Simulation summary

- In2O3 (Ima2): G₀W₀@r2SCAN lowest direct QP gap from one-shot GW starting from r2SCAN 2.07 eV, energy of the minimum direct gap above Eg in r²SCAN-based G₀W₀ 0.08 eV [lab value: In2O3 (cubic bixbyite, Ia-3): band gap 2.9 eV]
- Ag2In2SeS3 (C2): G₀W₀@r2SCAN lowest direct QP gap from one-shot GW starting from r2SCAN 1.34 eV, energy of the minimum direct gap above Eg in r²SCAN-based G₀W₀ 0.00 eV